DFT (PBE) gives orthorhombic SrSi6N8 (No. 44) a theoretical lowest direct band-gap energy E_dir of 3.671 eV.
r2SCAN meta-GGA predicts that tetragonal ordered Sc0.75Al0.25N (No. 123) ([110] axis strained uniaxially by +2.4%) has a theoretical lowest direct band-gap energy E_dir of 0.447 eV.
HSE06@PBE predicts that rhombohedral InAlS3 (No. 155) has a theoretical lowest direct band-gap energy E_dir of 2.424 eV.
PBE0 predicts that In4Te2SeS (P3m1) (-4.5% biaxial strain in the (0001) plane, other dimensions held) has a theoretical lowest direct band-gap energy E_dir of 1.630 eV.
GW (G₀W₀@LDA) predicts that cubic perovskite strontium titanate (cell parameters taken from BaTiO3) has a theoretical lowest direct band-gap energy E_dir of 3.460 eV. As measured, unstrained SrTiO3 (perovskite, Pm-3m) has a smallest direct gap of 3.75 eV (ellipsometry).
DFT (PBE) predicts that orthorhombic Sc3TaO7 (No. 20) has a theoretical lowest direct band-gap energy E_dir of 3.617 eV.
DFT (PBE) predicts that cubic aluminum phosphide (cell parameters taken from GaP) has a theoretical lowest direct band-gap energy E_dir of 2.912 eV. Experimentally, unstrained AlP (zincblende, F-43m) has a smallest direct gap of 3.62 eV (300 K, excitonic gap, photoluminescence).
r2SCAN meta-GGA gives tetragonal Sr2HfSnO6 (No. 123) a theoretical lowest direct band-gap energy E_dir of 3.572 eV.
HSE06@PBE predicts that a nanosheet of germanium selenide (GeSe) (uniaxial strain of +2.4% parallel to the shortest primitive vector) has a theoretical lowest direct band-gap energy E_dir of 1.259 eV.
PBE+D3(BJ) gives In4Se3S (P3m1) a theoretical lowest direct band-gap energy E_dir of 0.516 eV.
HSE06@PBE gives tetragonal BaSrHf2O6 (No. 121) a theoretical lowest direct band-gap energy E_dir of 5.744 eV.
HSE06 hybrid DFT predicts that tetragonal sodium lanthanum titanate (NaLaTi2O6) (No. 123) has a theoretical lowest direct band-gap energy E_dir of 3.616 eV.
HSE06@PBE predicts that monoclinic ordered Ge0.25Si0.75O2 (No. 5) ([010] axis strained uniaxially by +0.8%) has a theoretical lowest direct band-gap energy E_dir of 6.822 eV.
HSE06@PBE gives monoclinic Li2H2OS (No. 6) a theoretical lowest direct band-gap energy E_dir of 4.612 eV.
PW91 predicts that rhombohedral perovskite GaLaO3 ((0001) in-plane biaxial strain of +1.2%) has a theoretical lowest direct band-gap energy E_dir of 3.105 eV. Experimentally, unstrained GaLaO3 (orthorhombic perovskite, Pnma) has a band gap of 4.4 eV.
DFT (PBEsol) predicts that rhombohedral In2GaAlO6 (No. 146) (+2.4% biaxial (0001) strain at constant perpendicular cell length) has a theoretical lowest direct band-gap energy E_dir of 1.591 eV.
PBEsol0 gives orthorhombic AuAlBr4 (No. 65) a theoretical lowest direct band-gap energy E_dir of 1.694 eV.
HSE06 hybrid DFT gives hexagonal Sc2ZnSnO6 (No. 187) a theoretical lowest direct band-gap energy E_dir of 1.812 eV.
GLLB-SC gives a sheet of Ge2SSe (+1% uniaxial strain in its plane, at right angles to a shortest lattice vector) a theoretical lowest direct band-gap energy E_dir of 1.916 eV.
HSE06@PBE gives tetragonal RbYHf2O6 (No. 123) a theoretical lowest direct band-gap energy E_dir of 5.174 eV.
AM05+U predicts that tetragonal K2SrH2Br2 (No. 123) (cell parameters taken from K2CaH2Br2) has a theoretical lowest direct band-gap energy E_dir of 2.728 eV.
HSEsol predicts that monoclinic TiSiN2O (No. 9) has a theoretical lowest direct band-gap energy E_dir of 3.655 eV.
HSE06@PBE gives trigonal ordered Cd0.5Zn0.5Se (No. 156) a theoretical lowest direct band-gap energy E_dir of 1.613 eV. Experiment gives Cd0.5Zn0.5Se (alloy, F-43m) a band gap of 2.1 eV (experimental value quoted from Adachi's 2009 compilation).
DFT (PBE) gives trigonal K3NaW2O6 (No. 147) a theoretical lowest direct band-gap energy E_dir of 2.084 eV.
optB86b-vdW predicts that BiScO3 (R3c) (on the lattice of BiFeO3) has a theoretical lowest direct band-gap energy E_dir of 3.125 eV.
HSE06@PBE predicts that SnCdSeTe (Pmn21) has a theoretical lowest direct band-gap energy E_dir of 1.034 eV.
HSE06 hybrid DFT predicts that trigonal MgGe3Zn2O6 (No. 156) (cell parameters taken from MgSn3Zn2O6) has a theoretical lowest direct band-gap energy E_dir of 2.173 eV.
HSE06@PBE predicts that bridgmanite (magnesium metasilicate) has a theoretical lowest direct band-gap energy E_dir of 8.354 eV. Measurements on MgSiO3 (enstatite, Pbca) find a band gap of 8.8 eV (300 K, normal-incidence specular reflectance).
DFT-LDA predicts that rhombohedral MgScGaO4 (No. 160) ((0001) in-plane biaxial strain of +1.6%) has a theoretical lowest direct band-gap energy E_dir of 3.181 eV.
HSE06 hybrid DFT gives orthorhombic Pb2HfTiS6 (No. 38) a theoretical lowest direct band-gap energy E_dir of 1.795 eV.
mBJ gives Mg6S4TeSe (P3) (-3.6% biaxial strain in the (0001) plane) a theoretical lowest direct band-gap energy E_dir of 3.906 eV.
DFT (PBEsol) predicts that orthorhombic ordered Ge1.5Si1.5N4 (No. 44) (+2% biaxial (001) strain at constant perpendicular cell length) has a theoretical lowest direct band-gap energy E_dir of 1.835 eV.